## CaMg5Se6 [C2/m], neutral Mg vacancy (V_Mg) (site 1 of 3), 36 atoms/cell
DFT (LDA) results
computed maximum bandgap in the neighbourhood of the Fermi energy: 1.985 eV
computed electronic gap between occupied and empty levels: 0.000 eV

## NaBeP [P6_3/mmc], neutral Na on the Be site (Na_Be), 54 atoms/cell
DD-RSH-CAM results
computed maximum bandgap in the neighbourhood of the Fermi energy: 0.754 eV
total spin moment ms of the cell: 1 μB
highest spin magnetic moment among all atomic sites: 0.120 μB

## Li5CrCl8 [Cmmm], neutral Cl vacancy (next to 5 Li), 28-atom cell
hybrid DFT (HSE06) results
computed maximum bandgap in the neighbourhood of the Fermi energy: 2.901 eV
computed electronic gap between occupied and empty levels: 0.000 eV
total spin moment ms of the cell: 7 μB
highest spin magnetic moment among all atomic sites: 3.367 μB

## CdZnTe2 [P3m1], neutral Zn self-interstitial (Zn_i), 36 atoms/cell
DFT (r2SCAN) results
computed maximum bandgap in the neighbourhood of the Fermi energy: 0.331 eV
computed electronic gap between occupied and empty levels: 0.331 eV

## Mg2Cd2S3Se [P3m1], Cl substitutional on S (Cl_S) (site 2 of 3), 1/12 substitution
DFT-PBEsol results
computed maximum bandgap in the neighbourhood of the Fermi energy: 1.231 eV
computed electronic gap between occupied and empty levels: 0.000 eV

## beta-magnesium molybdate, Pd substitutional on Mo (Pd_Mo) (site 2 of 2), 1/4 substitution
BLYP results
remark: doubtful
computed maximum bandgap in the neighbourhood of the Fermi energy: 1.620 eV
measured: undoped MgMoO4 (C2/m): band gap = 4.97 eV (single crystal, optical absorption edge)

## MgZn3Se4 [I-42m], Hg substituting for Zn (site 1 of 2), 1 in 12
HISS results
computed maximum bandgap in the neighbourhood of the Fermi energy: 2.880 eV
computed electronic gap between occupied and empty levels: 2.880 eV

## pentavanadium octasulfide [C2/m]
HISS results
computed maximum bandgap in the neighbourhood of the Fermi energy: 0.394 eV
computed electronic gap between occupied and empty levels: 0.394 eV
highest spin magnetic moment among all atomic sites: 2.333 μB
measured: ordered moment = 1.5 μB (for V, neutron diffraction)